formula, symmetry, system, functional, result, lab value
defect pyrochlore AgSbO3, -, -, PBE+D3, lattice constant a 10.353 Å, a = 10.25 Å
orthorhombic PbCsI2Br, "Pnma, #62", -, r2SCAN+D4, volume 45.2 Å³/atom, "PbCsI2Br (P21/m): volume = 48.16 Å³/atom (295 K, diffraction)"
zinc-blende BSb, -, -, DFT (r2SCAN), cohesive energy 4.04 eV per atom, -
tetragonal Ni2YB2C, "I4/mmm, #139", -, DFT (PBEsol), elastic constant C33 290 GPa; elastic constant C44 64.3 GPa; elastic constant C66 139 GPa, "C33 = 256.1 GPa (77 K, ultrasonic phase method), C44 = 67 GPa (300 K, time of flight), C66 = 143 GPa (single crystal, 300 K, ultrasonic time of flight)"
MoPt2-type Pt2V, -, -, hybrid DFT (HSE06), formation energy -0.72 eV/atom, formation enthalpy = -111.6 kJ/mol (direct synthesis calorimetry at 1473 K)
monoclinic CrCl3, -, -, DFT (PBE), volume 26.8 Å³/atom, CrCl3 (P3212): volume = 22.60 Å³/atom (diffraction)
rock-salt SnTe, "Fm-3m, #225", -, DFT (r2SCAN), lattice constant a 6.378 Å, "a = 6.33 Å (rock-salt, 300 K)"
Cd2Re2O7, Fd-3m, -, revPBE+D3, magnetic moment 0.00 μB/atom, -
orthorhombic VCuLiO4, "Imma, #74", -, r2SCAN+U, formation energy -1.97 eV/atom, -
cubic Cr23C6, "Fm-3m, #225", -, LAK, spin moment of Cr 3.05 μB, -
half-Heusler BiPdEr, -, -, revPBE, lattice constant a 6.738 Å, "a = 6.595 Å (300 K, powder X-ray diffraction)"
rhombohedral CsIO3, "R3m, #160", at the r2SCAN geometry, mBJ, calculated least direct gap 4.03 eV, band gap = 4.2 eV (powder)
orthorhombic SiSe2, "Ibam, #72", -, DFT-LDA, formation energy -0.38 eV/atom, "formation enthalpy = -0.61 eV/atom (298 K, thermochemical tables)"
α-MoSi2, "I4/mmm, #139", -, MS2, isotropic shear modulus 192 GPa; isotropic Young's modulus 445 GPa; isotropic Poisson's ratio 0.161; elastic constant C11 417 GPa; elastic constant C12 120 GPa; elastic constant C13 91.5 GPa, "shear modulus = 164.8 GPa (tetragonal, about 95% dense, 5.991 g/cc), Young's modulus = 440 GPa (at room temperature), Poisson's ratio = 0.165 (tetragonal), C11 = 417 GPa, C12 = 104.2 GPa, C13 = 87.5 GPa (C11b, single crystal, 0 K values)"
Cs3Sb2I9, P-3m1, -, hybrid DFT (HSE06), formation energy -0.99 eV/atom, -
rhombohedral CsGeBr3, -, -, r2SCAN+rVV10, cohesive energy 3.10 eV per atom, -
TmPt2, Fd-3m, -, B3LYP, lattice constant a 7.698 Å, a = 7.556 Å (MgCu2 type (C15))
rutile NiF2, -, -, rVV10, elastic constant C33 211 GPa; elastic constant C44 38.2 GPa; elastic constant C66 93.7 GPa, "C33 = 220.8 GPa (300 K, ultrasonic pulse superposition), C44 = 46.5 GPa (300 K, ultrasonic pulse superposition), C66 = 99.4 GPa (300 K, ultrasonic pulse superposition)"
BaHo2ZnO5, Pnma, -, B3LYP, electronic permittivity 3.95, -
BN, F-43m, -, rVV10, calculated least direct gap 8.73 eV, "BN (hexagonal (h-BN), P63/mmc): smallest direct gap = 6.4 eV (film, 300 K, photocurrent spectroscopy)"
kagome Sn2Fe3, -, -, r2SCAN+rVV10, volume 16.1 Å³/atom, -
cubic InPd, "Pm-3m, #221", -, HSE06+D3, Debye temperature 272 K, -
tetragonal In2HgTe4, "I-42m, #121", -, rev-vdW-DF2, formation energy -0.24 eV/atom, -
monoclinic YCl3, "C2/m, #12", -, DFT-LDA, volume 28.2 Å³/atom, volume = 31.05 Å³/atom (diffraction)